| Crystal | Symmetry | Theory | Result | experiment |
|---|---|---|---|---|
| Ba2AuZnSn2 | P-6m2 | r2SCAN | resistivity–mean free path product along the worst axis 354 ×10⁻¹⁶ Ω m² | - |
| Ni5RhPt4 | P4/mmm | r2SCAN | ħω_p (intraband, unscreened) 6.47 eV; lowest of the three principal unscreened plasma energies 5.44 eV; lowest plasmon excitation energy 22.82 eV; −ε1/ε2 at 633 nm 0.72; solar absorptance of an opaque sample 26 %; daylight transmittance of a 10 nm film 18 % | - |
| PrNi3 | R-3m | r2SCAN | ωp 2.64 eV; rms electron group velocity at EF 2.43 ×10⁵ m/s; product of resistivity and mean free path 19.2 ×10⁻¹⁶ Ω m²; ωp,min 2.62 eV; maximum plasma energy ħω_p 2.65 eV; resistivity scaling figure of merit ρλ for the best axis 19.0 ×10⁻¹⁶ Ω m² | - |
| CaHgP2O7 | P-1 | r2SCAN | hull distance 0.0 meV atom⁻¹; E_coh per atom 5.01 eV atom⁻¹; crystal density 5.08 g/cm^3; ΔHf (incl. SOC) -2.350 eV atom⁻¹ | - |
| NaCaBeSi2O6F | P212121 | r2SCAN | C44 40.1 GPa; C55 40.5 GPa; C66 82.7 GPa | - |
| TaFe | R-3m | r2SCAN | D(EF) 0.77 per eV per atom | - |
| cubic Sc2O3 | Ia-3 | r2SCAN | Pugh ratio (K/G) 2.10; speed of sound (longitudinal) 8.80 km s⁻¹; shear sound velocity 4.75 km s⁻¹; mean sound velocity vm 5.30 km s⁻¹; Debye temp. 691 K; minimum lattice contribution to the thermal conductivity 2.0 W m⁻¹ K⁻¹ | longitudinal speed of sound = 8.803 km/s (polycrystal, 99.8% dense, ultrasonic pulse-echo), transverse speed of sound = 4.8 km/s (at room temperature, by ultrasonic pulse-echo, on a polycrystal) |
| PtAu2In2Bi2 | C2/m | r2SCAN+rVV10 | number of electrons in occupied 5p states per In atom 1.9; occupied In 5p band center relative to the Fermi level -3.66 eV; number of electrons in occupied 6s states per Bi atom 1.8; occupied Bi 6s band center relative to the Fermi level -11.01 eV; number of electrons in occupied 6p states per Bi atom 3.2; occupied Bi 6p band center relative to the Fermi level -3.16 eV | - |
| LiTaO3 | Pnma | r2SCAN+SOC | valence-band spin splitting 0.00 meV; VB spin-splitting coefficient α 0.00 eV Å; CB spin splitting 0.00 meV; conduction-band spin-splitting coefficient α 0.00 eV Å | - |
| C12H18Br2N2O2 | P-1 | r2SCAN+rVV10 shifted to the HSE06 gap | real part of the refractive index at 589 nm with the electric field 26° off the a axis 1.63; principal refractive index at 589 nm (41° from b) 1.89; principal refractive index at 589 nm (51° from b) 2.07 | - |
| ZrTeS | R3m | r2SCAN+rVV10 | D(EF) 0.065 per eV per atom | - |
| ZrTaGe2Sb2 | P4mm | r2SCAN | atomic volume 20.1 Å³ per atom | - |
| ordered RbAlSn0.5Si0.5 | P4mm | r2SCAN | avg. Bader charge (Rb) 0.69 e; avg. Bader charge (Al) 1.28 e; avg. Bader charge (Sn) -1.73 e; avg. Bader charge (Si) -2.21 e | - |
| K2CeScTe4 | P2/m | r2SCAN+rVV10 shifted to the HSE06 gap | computed E_onset − Eg 1.11 eV; photon energy hν at the 10 per micron onset of direct absorption 3.23 eV; direct optical absorption coefficient α at λ = 589 nm 0.71 per μm; limiting efficiency of a 0.5-micrometre-thick solar cell based on the direct absorption spectrum 10.7 % | - |
| CuCrTiS4 | Pnma | r2SCAN | Vzz at the Cu nucleus 1.30 ×10²¹ V/m²; copper electric field gradient (EFG) asymmetry parameter 0.22; magnitude of e²qQ/h at the Cu site 6.92 MHz; highest NQR transition frequency for Cu 3.49 MHz; Vzz at the Cr nucleus -2.46 ×10²¹ V/m²; chromium electric field gradient (EFG) asymmetry parameter 0.44 | - |
| Ca2Pd2In | C2/c | r2SCAN | computed band-gap energy 0.00 eV | - |
| RbInW2O8 | P-3m1 | HSE06 | computed band-gap energy 6.33 eV | - |
| KUBS4 | P21/m | r2SCAN | avg. Bader charge (K) 0.85 e; avg. Bader charge (U) 2.14 e; avg. Bader charge (B) 1.57 e; avg. Bader charge (S) -1.14 e | - |
| Ti2CrIr | P4/mmm | r2SCAN | shortest Ti–Cr distance 2.63 Å; shortest Ti–Ir distance 2.68 Å | - |
| Ca2NiTa2O8 | C2/c | r2SCAN+U | ΔEf -2.96 eV atom⁻¹ | - |
| Ta5Mo4Pd | P4/mmm | r2SCAN | ΔEf -0.20 eV atom⁻¹ | - |
| PH4I | P4/nmm | r2SCAN+rVV10 | C11 30.4 GPa; C12 5.0 GPa; C13 13.9 GPa; C33 27.7 GPa; C44 13.8 GPa; C66 6.0 GPa | - |
| Co23B6 | Fm-3m | r2SCAN | CIELAB lightness 82; CIELAB a* 0.00; b* 3; metric chroma C*ab 3 | - |
| Pd3ZnIn3 | R-3m | r2SCAN | magnitude of e²qQ/h at the Zn site 14.6 MHz; highest NQR transition frequency for Zn 4.37 MHz; Vzz at the In nucleus 13.7 ×10²¹ V/m²; indium electric field gradient (EFG) asymmetry parameter 0.02; magnitude of e²qQ/h at the In site 256 MHz; highest NQR transition frequency for In 42.7 MHz | - |
| ErNiGe2 | Immm | r2SCAN | shortest Ni–Ge distance 2.33 Å; shortest Er–Ge distance 2.87 Å; shortest Er–Ni distance 3.07 Å | - |
| Tl2Ca4O6(CO3) | Imm2 | r2SCAN | number of electrons in occupied 2p states per O atom 5.1; mean energy of the filled oxygen 2p states measured from the valence band edge -2.40 eV | - |
| Sr2MgZn3Sn4 | P-4m2 | r2SCAN | imaginary dielectric function ε2 (interband only) at 0.5 eV 19; imaginary dielectric function ε2 (interband only) at 0.75 eV 15; imaginary dielectric function ε2 (interband only) at 1 eV 11; imaginary dielectric function ε2 (interband only) at 1.25 eV 8.5; imaginary dielectric function ε2 (interband only) at 1.5 eV 15; imaginary dielectric function ε2 (interband only) at 2 eV 22 | - |
| CaIr3Sn7 | R-3c | r2SCAN | imaginary dielectric function ε2 (interband only) at 0.5 eV 23; imaginary dielectric function ε2 (interband only) at 0.75 eV 18; imaginary dielectric function ε2 (interband only) at 1 eV 24; imaginary dielectric function ε2 (interband only) at 1.25 eV 23; imaginary dielectric function ε2 (interband only) at 1.5 eV 23; imaginary dielectric function ε2 (interband only) at 2 eV 23 | - |
| Ag4Au7Al | P-3m1 | r2SCAN | Ag-4d N(EF) per eV per Ag atom 0.040; Au-5d N(EF) per eV per Au atom 0.084; Al-3p N(EF) per eV per Al atom 0.27 | - |
| Pd5Zn4In | P4/mmm | r2SCAN | ΔEf -0.58 eV atom⁻¹ | - |
| YTiAsO | P4/nmm | r2SCAN | imaginary dielectric function ε2 (interband only) at 0.5 eV 12; imaginary dielectric function ε2 (interband only) at 0.75 eV 6.2; imaginary dielectric function ε2 (interband only) at 1 eV 0.90; imaginary dielectric function ε2 (interband only) at 1.25 eV 0.39; imaginary dielectric function ε2 (interband only) at 1.5 eV 2.4; imaginary dielectric function ε2 (interband only) at 2 eV 3.7 | - |
| Y2AcIn3Te6 | C2/m | r2SCAN+rVV10 | avg. Bader charge (Y) 1.83 e; avg. Bader charge (In) 0.55 e; avg. Bader charge (Ac) 1.87 e; avg. Bader charge (Te) -1.20 e | - |